DFT results

Q: What does DFT (PBEsol) give for face-centered cubic Cs?
A: The volume is 109.6 Å³/atom.
Experiment gives Cs (Im-3m) a volume of 110.45 Å³/atom (5 K, diffraction).

Q: What does DFT-LDA give for MgCdZn2O4 (P3m1)?
A: The calculated widest gap near the Fermi level is 0.398 eV and the calculated gap between filled and empty levels is 0.398 eV.

Q: What does DFT (PBEsol) give for a (100)-oriented surface of RuRh$_5$ (C2/m, #12) (22.7 Å film)?
A: The surface energy is 2.73 J/m2.

Task: estimate the PET-OMat-S (machine-learned potential) result for CoAl6 (Immm).
Answer: bulk modulus 95 GPa

Q: What does DFT (PBEsol) give for a (110)-oriented surface of Heusler Co$_2$MnSi (Fm$\bar{3}$m, #225) (5.9 Å film)?
A: The mean distance to the nearest neighbour is 2.350 Å, the distance between the film's outermost nuclei is 4.141 Å and the shortest distance between two atoms is 2.279 Å.

Q: What does r2SCAN meta-GGA give for a (001)-oriented surface of Ni$_3$Al$_4$ (C2/m, #12) (18.6 Å film)?
A: The work function is 4.77 eV.

Q: What does MACE-MPA-0 (machine-learned potential) give for YCo$_4$Ni (Cmmm, #65)?
A: The transverse speed of sound in a polycrystal is 2.876 km/s and the elastic Debye temperature is 398.8 K.

Q: What does MACE-MPA-0 (machine-learned potential) give for TiNbVTaO$_8$ (Pm, #6) (remark: doubtful: the cell and its end members may not have kept one structure)?
A: The energy of mixing from TiNb2TaO8 and TiV2TaO8 in the Pm structure is -55.96 meV/atom.

Q: What does DFT (PBE) give for Ru2Pt (Immm)?
A: The lattice constant a is 2.725 Å, the lattice constant b is 3.825 Å and the lattice constant c is 8.281 Å.

Task: estimate the DFT (PBEsol) result for Zn$_4$S$_3$Te (P3m1, #156) (remark: without LO-TO splitting).
Answer: highest zone-center phonon frequency 335 cm-1

Q: What does DFT (PBEsol) give for the neutral Sn vacancy (next to 6 Te) in Sn$_3$SeTe$_2$ (P$\bar{3}$m1, #164) (24-atom cell, from the pure elements) (remark: doubtful)?
A: The formation energy is 0.80 eV.

Task: estimate the DFT (PBEsol) result for TeMoO6 (P4cc) (remark: doubtful).
Answer: calculated band gap 0.19 eV

Task: estimate the DFT (PBEsol) result for neutral interstitial C in CaMgGe$_2$Si$_2$ (R3m, #160) (24-atom cell, from the pure elements).
Answer: formation energy 1.89 eV

Task: estimate the HSE06@PBE result for a (110)-oriented surface of cubic K$_2$SiF$_6$ (8.8 Å film).
Answer: calculated band gap 8.76 eV
Experimentally, bulk K2SiF6 (Fm-3m) has an optical gap of 9.6 eV (powder, 7.3 K, exciton peak in synchrotron VUV luminescence excitation spectrum).

Task: estimate the DFT (PBE) result for a (010)-oriented surface of FeB-type LaSi (7.9 Å film).
Answer: work function 2.89 eV

Q: What does DFT (PBE) give for IrO2 (P42/mnm)?
A: The density of states within about 0.2 eV of the Fermi level is 0.508 states/eV per atom.

Task: estimate the PBE+D3(BJ) result for a sheet of ZrTe$_2$ (P$\bar{3}$m1, #164) (4 layers).
Answer: cleavage energy 0.62 J/m2

Task: estimate the DFT (PBE) result for the (110) surface of SrCu2N2 (P2/m) (12.5 Å film).
Answer: work function 2.93 eV

Task: estimate the r2SCAN+D3(BJ) result for N at the O position (next to 1 Ta) in Ba$_2$ScTaO$_6$ (P4/mmm, #123) (1 in 24).
Answer: substitution energy 5.71 eV

Q: What does vdW-DF give for Cu at the Au position in LaAu (Cmcm, #63) (under -0.5% of biaxial strain in the (001) plane, 1 in 12)?
A: The density of states within about 0.4 eV of the Fermi level is 0.849 states/eV per atom.

Task: estimate the EAM (force field) result for body-centered cubic Au.
Answer: volume 16.7 Å³/atom
When Au (Fm-3m) is measured, the volume is 16.96 Å³/atom (diffraction).

Task: estimate the optB88-vdW result for P at the O position (site 3 of 3) in BaSrTi$_2$O$_6$ (Amm2, #38) (4.17% P).
Answer: calculated widest gap near the Fermi level 0.872 eV and calculated gap between filled and empty levels 0.000 eV
As measured, Ba0.5Sr0.5TiO3 (alloy, Pm-3m) has an optical gap of 3.96 eV (film).

Q: What does r2SCAN meta-GGA give for N at the C position in TiNbAlC (P$\bar{6}$m2, #187) (12.5% N)?
A: The lattice constant a is 3.060 Å, the lattice constant c is 13.88 Å, the mean distance from the doped site to its 6 nearest neighbours is 2.139 Å and the change in volume per atom is -0.501 %.

Q: What does DFT (PBE) give for Pb substituting for Sn in Ni3Sn (P63/mmc) (1 in 6)?
A: The density of states within about 0.4 eV of the Fermi level is 0.776 states/eV per atom.